Compound & Symmetry & Case & Functional & Remark & Calculated E_gap [eV] & measured \\
\hline
Sc2C3N6 & C2/m & - & DD-RSH-CAM & - & 3.59 & - \\
LaScO3 & P2_1/m & (001) surface, d_slab = 6.4 Å & TASK & doubtful: the result may have an error that comes from the set-up or the analysis & 4.92 & bulk LaScO3 (Pnma): band gap = 6.0 eV (onset of optical conductivity) \\
V2NAs & P6_3/mmc & (11-20) surface, d_slab = 6.1 Å & DFT-PBEsol & - & 0.00 & - \\
KRbZrCl4Br2 & I-4 & - & DFT-r2SCAN & - & 3.68 & - \\
CsHSe & R3m & - & DFT-HSE06 & - & 3.74 & - \\
FeGa3 & P4_2/mnm & - & DFT-PBEsol & - & 0.37 & - \\
Mn3Fe & - & (0001)-oriented slab, thickness ≈ 12 Å, indexed as {0001} in the underlying hexagonal cell, Sn substituted for the outermost Fe & HISS & - & 0.00 & - \\
LiCeCu2P2 & - & (11-20)-oriented slab, roughly 8 Å in thickness, outermost Ce sites occupied by La & DFT-HSE06 & doubtful & 0.36 & - \\
NbW2S3Se3 & Cm & - & HSE06+D3(BJ) & - & 0.00 & - \\
K2PdS2 & Pbam & (100) surface, 13.6 Å film & DFT-HSE06 & - & 1.52 & - \\
Ta2RuAl3 & P6_3/mmc & - & DFT-HSE06 & - & 0.00 & - \\
HfZr2S5Te & P1 & - & CAM-B3LYP & - & 3.99 & - \\
TiZn3 & P63/mmc & - & MS0 & - & 0.00 & - \\
Zr3Pt4As4 & I-42m & - & DFT-HSE06 & - & 1.04 & - \\
InAl2P2As & P6_3mc & (10-10) surface, d_slab = 10.4 Å & PBEsol+D3 & - & 0.87 & - \\
Pd2GeO6 & C2/m & sheet, 3 layers & HSEsol & - & 2.94 & - \\
Sc5Rh6Ga & Immm & (001) surface, d_slab = 6.7 Å & DFT-HSE06 & - & 0.00 & - \\
V2RhC & P6_3/mmc & (11-20) surface, d_slab = 5.7 Å & DFT-r2SCAN & - & 0.00 & - \\
LaCu2P2 & I4/mmm & (100) surface, 11.6 Å film & DFT-HSE06 & - & 0.00 & - \\
Ta2Mo4BC3 & Amm2 & - & DFT (LDA) & - & 0.00 & - \\
Si3CN4 & Pm & - & DFT-HSE06 & - & 1.94 & - \\
TiIrAu & - & (100)-oriented slab, ~13 Å thick, indexed on the ordered crystal's axes & DFT-PBEsol & - & 0.00 & - \\
PdZrAs2 & P4/nmm & (100) surface, d_slab = 9.7 Å & DFT-HSE06 & - & 0.00 & - \\
NdCoAsO & P4/nmm & - & DFT-PBEsol & - & 0.00 & band gap = 0 eV (metallic, no gap) \\
Pt4Cu5 & I4/mmm & (100) surface, d_slab = 11.8 Å & DFT-HSE06 & - & 0.00 & - \\
Co3B & Pnma & (100) surface, d_slab = 5.1 Å & DFT-PBEsol & - & 0.00 & bulk Co3B (Pnma): band gap = 0 eV (a metal, no gap) \\
YAgSTe & C2/m & - & optB88-vdW & - & 1.42 & - \\
Ti4FeZn & P4/mmm & (110) surface, d_slab = 10.4 Å & DFT-HSE06 & - & 0.00 & - \\
NiAu4Zn3 & P4/mmm & (110) surface, d_slab = 6.6 Å & DFT-HSE06 & - & 0.00 & - \\
Mn3Co & - & (0001)-oriented slab, roughly 8 Å in thickness, outermost Co sites occupied by Ni & DFT-HSE06 & - & 0.00 & - \\
Ba2ThAg2Se5 & C2/m & - & DFT-HSE06 & - & 1.81 & - \\
InBr2 & Pnna & (001) surface, 15.5 Å film & HISS & - & 3.94 & - \\